Computed values

| compound | symmetry | case | functional | result | observed |
|---|---|---|---|---|---|
| rhombohedral Ni4GeSi3 | R3, No. 146 | - | DFT (PBEsol) | cell length a 6.363 Å; lattice parameter c 7.899 Å; density 7.044 g cm⁻³; average nearest-neighbour interatomic distance 2.361 Å; distance from nickel to the closest atom in its first coordination shell 2.342 Å; longest Ni bond length in the first coordination shell 2.844 Å | - |
| alpha-CuInSe2 | - | ε_biax = +2% in the (001) plane | DFT (PBE) | cell length a 5.987 Å; lattice parameter c 11.51 Å; density 5.416 g cm⁻³; average nearest-neighbour interatomic distance 2.513 Å; distance from selenium to the closest atom in its first coordination shell 2.463 Å; longest Se bond length in the first coordination shell 2.663 Å | unstrained CuInSe2 (chalcopyrite, I-42d): a = 5.785, c = 11.57 Å (298 K), density 5.77 g/cm³ |
| monoclinic Si5GeN8 | Pm, No. 6 | ε_biax = +3% in the (001) plane | DFT (PBE) | cell length a 7.948 Å; b lattice parameter 3.044 Å; lattice parameter c 7.676 Å; density 3.394 g cm⁻³; average nearest-neighbour interatomic distance 1.761 Å; distance from silicon to the closest atom in its first coordination shell 1.727 Å | - |
| cubic MgZn3O4 | P-43m, No. 215 | - | DFT (PBE) | cell length a 4.620 Å; density 4.789 g cm⁻³; average nearest-neighbour interatomic distance 1.992 Å; distance from zinc to the closest atom in its first coordination shell 2.007 Å; longest Zn bond length in the first coordination shell 2.007 Å | - |
| orthorhombic WVO4 | Cmmm, No. 65 | ε_biax = +2% in the (001) plane | DFT-LDA | cell length a 6.714 Å; b lattice parameter 6.855 Å; lattice parameter c 2.665 Å; density 8.090 g cm⁻³; average nearest-neighbour interatomic distance 1.939 Å; distance from vanadium to the closest atom in its first coordination shell 1.934 Å | - |
| Bi3As5 | R3m | at 1 GPa | DFT (PBEsol) | cell length a 8.185 Å; lattice parameter c 10.58 Å; density 8.130 g cm⁻³; average nearest-neighbour interatomic distance 2.662 Å | - |
| trigonal Ga2AlP3 | P3m1, No. 156 | ε_biax = +1% in the (0001) plane | DFT (PBEsol) | cell length a 3.891 Å; lattice parameter c 9.389 Å; density 3.498 g cm⁻³; average nearest-neighbour interatomic distance 2.362 Å; distance from phosphorus to the closest atom in its first coordination shell 2.355 Å; longest P bond length in the first coordination shell 2.375 Å | - |
| Nd2CuO4 | I4/mmm | - | DFT (PBEsol) | cell length a 3.894 Å; lattice parameter c 11.76 Å; density 7.746 g cm⁻³; average nearest-neighbour interatomic distance 2.148 Å; distance from neodymium to the closest atom in its first coordination shell 2.298 Å; longest Nd bond length in the first coordination shell 2.298 Å | a = 3.941, c = 12.163 Å (Nd2CuO4 type (T')), density 7.3 g/cm³ (tetragonal) |
| rhombohedral LiSbO2 | R-3m, No. 166 | - | DFT (PBE) | cell length a 3.378 Å; lattice parameter c 15.76 Å; density 5.140 g cm⁻³; average nearest-neighbour interatomic distance 2.343 Å | - |
| Mn2Cu3 | C2/m | +3% biaxial strain in the (001) plane | DFT (PBEsol) | cell length a 8.778 Å; b lattice parameter 2.687 Å; lattice parameter c 6.292 Å; density 8.182 g cm⁻³; average nearest-neighbour interatomic distance 2.510 Å; distance from copper to the closest atom in its first coordination shell 2.494 Å | - |
| hexagonal Co4SiO7 | P63, No. 173 | - | PBE+U | cell length a 7.790 Å; lattice parameter c 4.717 Å | - |
| monoclinic ScInAl2N4 | Pm, No. 6 | uniaxial [010] strain of +3.6% | DFT (PBE) | cell length a 5.141 Å; b lattice parameter 3.433 Å; lattice parameter c 5.852 Å; density 4.336 g cm⁻³; average nearest-neighbour interatomic distance 1.960 Å; distance from nitrogen to the closest atom in its first coordination shell 1.890 Å | - |
| TaMo2 | Fmmm | +0.75% biaxial strain in the (001) plane | DFT (PBE) | cell length a 3.229 Å; b lattice parameter 4.631 Å; lattice parameter c 13.37 Å; density 12.39 g cm⁻³; average nearest-neighbour interatomic distance 2.722 Å; distance from molybdenum to the closest atom in its first coordination shell 2.692 Å | - |
| trigonal MnPtTe2 | P-3m1, No. 164 | uniaxial [11-20] strain of +1.5% | DFT (PBE) | cell length a 4.276 Å; lattice parameter c 5.540 Å; density 9.452 g cm⁻³; average nearest-neighbour interatomic distance 2.789 Å; distance from manganese to the closest atom in its first coordination shell 2.770 Å; longest Mn bond length in the first coordination shell 2.829 Å | - |
| hcp Pt | P63/mmc, No. 194 | - | DFT (PBE) | cell length a 2.759 Å; lattice parameter c 4.772 Å; density 20.59 g cm⁻³; average nearest-neighbour interatomic distance 2.759 Å | Pt (native platinum, Fm-3m): density 21.5 g/cm³ |
| monoclinic NiWO4 | - | spin-polarized, FM | DFT (r2SCAN) | cell length a 4.586 Å; b lattice parameter 5.663 Å; lattice parameter c 4.920 Å; density 7.968 g cm⁻³; average nearest-neighbour interatomic distance 1.883 Å; cell angle beta (conventional cell) 90.06 ° | NiWO4 (monoclinic wolframite, P2/c): a = 4.599, c = 4.907 Å (diffraction, on the paper's own axes) |
| PdIrGe | P63/mmc | at 16 GPa | DFT (PBEsol) | cell length a 4.154 Å; lattice parameter c 5.414 Å; density 15.24 g cm⁻³; average nearest-neighbour interatomic distance 2.501 Å; distance from palladium to the closest atom in its first coordination shell 2.399 Å; longest Pd bond length in the first coordination shell 2.399 Å | - |
| orthorhombic W3MoS6Se2 | Imm2, No. 44 | ε_biax = -2% in the (010) plane | PBE+D3(BJ) | cell length a 3.121 Å; b lattice parameter 24.84 Å; lattice parameter c 5.398 Å; density 7.919 g cm⁻³; average nearest-neighbour interatomic distance 2.414 Å; distance from sulfur to the closest atom in its first coordination shell 2.388 Å | - |
| orthorhombic In5Sb4Bi | Imm2, No. 44 | - | DFT (PBEsol) | cell length a 4.658 Å; b lattice parameter 23.20 Å; lattice parameter c 6.536 Å; density 5.973 g cm⁻³; average nearest-neighbour interatomic distance 2.832 Å; distance from indium to the closest atom in its first coordination shell 2.824 Å | - |
| YSc2In2N5 | R3m | +2% biaxial strain in the (0001) plane | DFT (PBEsol) | cell length a 3.360 Å; lattice parameter c 38.97 Å; density 6.255 g cm⁻³; average nearest-neighbour interatomic distance 2.312 Å; distance from scandium to the closest atom in its first coordination shell 2.270 Å; longest Sc bond length in the first coordination shell 2.329 Å | - |
| anatase TiO2 | I41/amd, No. 141 | ε_biax = -2% in the (001) plane | DFT (PBEsol) | cell length a 3.698 Å; lattice parameter c 9.882 Å; density 3.926 g cm⁻³; average nearest-neighbour interatomic distance 1.906 Å; distance from oxygen to the closest atom in its first coordination shell 1.906 Å; longest O bond length in the first coordination shell 2.009 Å | unstrained TiO2 (anatase, I41/amd): a = 3.784, c = 9.515 Å, density 3.87 g/cm³ (specific gravity) |
| tridymite-type AlPO4 | P63mc, No. 186 | ε_biax = +1.2% in the (0001) plane | DFT (PBE) | cell length a 5.400 Å; lattice parameter c 8.622 Å; density 1.860 g cm⁻³; average nearest-neighbour interatomic distance 1.568 Å; distance from aluminum to the closest atom in its first coordination shell 1.740 Å; longest Al bond length in the first coordination shell 1.751 Å | unstrained AlPO4 (berlinite, P3121): density 2.58 g/cm³ |
| beta-Mg2P2O7 | - | ε_biax = -0.8% in the (001) plane | DFT (PBEsol) | cell length a 6.396 Å; b lattice parameter 8.236 Å; lattice parameter c 4.536 Å; density 3.176 g cm⁻³; average nearest-neighbour interatomic distance 1.627 Å; distance from phosphorus to the closest atom in its first coordination shell 1.529 Å | unstrained Mg2P2O7 (monoclinic, P21/c): density 3.06 g/cm³ |
| hexagonal BN | - | uniaxial [0001] strain of -2.4% | rev-vdW-DF2 | cell length a 2.510 Å; lattice parameter c 6.390 Å; density 2.364 g cm⁻³; average nearest-neighbour interatomic distance 1.449 Å; distance from nitrogen to the closest atom in its first coordination shell 1.449 Å; longest N bond length in the first coordination shell 1.449 Å | unstrained BN (graphite-like, P63/mmc): density 2.25 g/cm³ (crystal specific gravity); unstrained BN (hexagonal (layered), P63/mmc): a = 2.504, c = 6.661 Å |
| monoclinic InGaPAs | Pm, No. 6 | - | DFT (PBEsol) | cell length a 7.077 Å; b lattice parameter 4.066 Å; lattice parameter c 7.082 Å; density 5.033 g cm⁻³; average nearest-neighbour interatomic distance 2.445 Å; cell angle beta (conventional cell) 109.9 ° | - |
| triclinic AgSnF6 | P-1, No. 2 | - | DFT-LDA | cell length a 4.890 Å; b lattice parameter 5.009 Å; lattice parameter c 5.578 Å; density 5.293 g cm⁻³; distance from silver to the closest atom in its first coordination shell 2.078 Å; longest Ag bond length in the first coordination shell 2.079 Å | a = 5.204, b = 5.253, c = 5.632 Å (powder, on the paper's own axes) |
| orthorhombic SnGeSeTe | Pmn21, No. 31 | uniaxial [001] strain of -1% | rev-vdW-DF2 | cell length a 4.221 Å; b lattice parameter 11.85 Å; lattice parameter c 4.426 Å; density 5.968 g cm⁻³; average nearest-neighbour interatomic distance 2.762 Å; distance from tin to the closest atom in its first coordination shell 2.758 Å | - |
| trigonal WAlN2 | P3m1, No. 156 | ε_biax = +3% in the (0001) plane | DFT (PBE) | cell length a 3.087 Å; lattice parameter c 5.705 Å; density 8.423 g cm⁻³; average nearest-neighbour interatomic distance 1.927 Å; distance from aluminum to the closest atom in its first coordination shell 1.880 Å; longest Al bond length in the first coordination shell 1.902 Å | - |
| TiWAl6 | C2/m | -1.5% uniaxial strain along [010] | DFT (r2SCAN) | cell length a 9.230 Å; b lattice parameter 3.721 Å; lattice parameter c 7.674 Å; density 5.446 g cm⁻³; average nearest-neighbour interatomic distance 2.669 Å; distance from titanium to the closest atom in its first coordination shell 2.670 Å | - |
| corundum-type Tl2O3 | - | - | DFT (PBE) | cell length a 5.861 Å; lattice parameter c 15.19 Å; density 10.07 g cm⁻³; average nearest-neighbour interatomic distance 2.247 Å | Tl2O3 (Ia-3): density 10.2 g/cm³ |
| rhombohedral Zr5Al2C3 | R-3m, No. 166 | uniaxial [0001] strain of -2.4% | DFT (PBEsol) | cell length a 3.319 Å; lattice parameter c 50.20 Å; density 5.680 g cm⁻³; average nearest-neighbour interatomic distance 2.413 Å; distance from carbon to the closest atom in its first coordination shell 2.239 Å; longest C bond length in the first coordination shell 2.363 Å | - |
| tetragonal PbSrSn2O6 | I-42m, No. 121 | - | DFT (PBE) | cell length a 5.750 Å; lattice parameter c 8.369 Å; density 7.540 g cm⁻³; average nearest-neighbour interatomic distance 2.193 Å | - |